DFT results

Calculations on Y6In2CN in P4/mmm with DFT-LDA yield a volume of 21.8 Å³/atom.
With GGA-PBEsol, we obtain for ordered AgTe$_{0.25}$Se$_{0.25}$S$_{1.5}$ in No. 1 a volume of 21.6 Å³/atom.
Calculations on intermetallic TiZnGa in No. 194 with r²SCAN yield a volume of 15.1 Å³/atom.
With HISS, we obtain for the barium iridium oxide Ba$_{2}$IrO$_{6}$ in No. 225 (+4.5% biaxial strain in the (110) plane) a volume of 15.8 Å³/atom.
Calculations on C10H6Cl2N2O4 in P-1 (+1% biaxial strain in the (001) plane) with rVV10 yield a volume of 11.7 Å³/atom. Experiment gives unstrained C10H6Cl2N2O4 (P-1) a volume of 12.06 Å³/atom (200 K, diffraction).
With r²SCAN, we obtain for NbTi$_{2}$Si$_{3}$C$_{6}$ in No. 156 a volume of 11.9 Å³/atom.
With HSE06+D3, we obtain for ordered WS$_{0.5}$SeTe$_{0.5}$ in No. 156 a volume of 20.7 Å³/atom.
Calculations on RhCo3Ag in R3m with MACE-MPA-0 (machine-learned potential) yield a volume of 13.3 Å³/atom.
With GGA-PBEsol, we obtain for RbLiGeF$_{6}$ in No. 149 a volume of 15.6 Å³/atom.
Calculations on Fe3As2O8 in P-1 (-2% biaxial strain in the (001) plane) with HSE yield a volume of 12.6 Å³/atom.
Calculations on Nb$_{5}$C$_{4}$N in No. 166 (at 2.5 GPa) with GGA-PBEsol yield a volume of 10.8 Å³/atom.
Calculations on β-quartz-type aluminum phosphate (+2% biaxial strain in the (0001) plane) with r²SCAN yield a volume of 14.4 Å³/atom. When unstrained AlPO4 (P3221) is measured, the volume is 12.88 Å³/atom (298 K, diffraction).
With GGA-PBEsol, we obtain for the ytterbium nickel palladium antimonide Yb$_{2}$NiPdSb$_{2}$ in No. 115 a volume of 21.8 Å³/atom.
With r2SCAN+rVV10, we obtain for the copper chromium selenide Cu$_{2}$CrSe$_{4}$ in No. 121 (+2% uniaxial strain along [001]) a volume of 22.2 Å³/atom.
Calculations on Sc$_{4}$Sb$_{3}$Se in No. 65 (+0.5% biaxial strain in the (001) plane) with GGA-PBEsol yield a volume of 23.5 Å³/atom.
Calculations on intermetallic CeCoNiBi$_{2}$ in No. 129 with GGA-PBEsol yield a volume of 20.4 Å³/atom.
Calculations on C$_{6}$H$_{12}$O$_{6}$Re$_{2}$S$_{2}$ in No. 2 (at 4 GPa) with r2SCAN+rVV10 yield a volume of 9.3 Å³/atom. In the lab, C6H12O6Re2S2 (P-1) at ambient pressure shows a volume of 11.32 Å³/atom (173 K, diffraction).
With BLYP, we obtain for the lithium vanadium fluoride Li$_{2}$VF$_{6}$ in No. 162 a volume of 10.8 Å³/atom.
Calculations on zinc blende indium antimonide with GGA-PBEsol yield a volume of 34.3 Å³/atom. In the lab, it shows a volume of 34.12 Å³/atom (diffraction).
Calculations on the rubidium yttrium thallium selenide RbY$_{2}$TlSe$_{4}$ in No. 187 (-1% biaxial strain in the (11-20) plane) with MACE-MPA-0 (machine-learned potential) yield a volume of 30.4 Å³/atom.
With DFT-LDA, we obtain for CoPtIr2Si4 in Pm a volume of 13.4 Å³/atom.
Calculations on GaP in R-3m with GFN1-xTB (tight binding) yield a volume of 23.6 Å³/atom. In experiments on GaP (F-43m), the volume is 20.24 Å³/atom (diffraction).
Calculations on ordered CdCuP$_{0.5}$As$_{0.5}$ in No. 187 with r²SCAN yield a volume of 17.8 Å³/atom.
With TPSS, we obtain for VWIn in P3m1 a volume of 16.3 Å³/atom.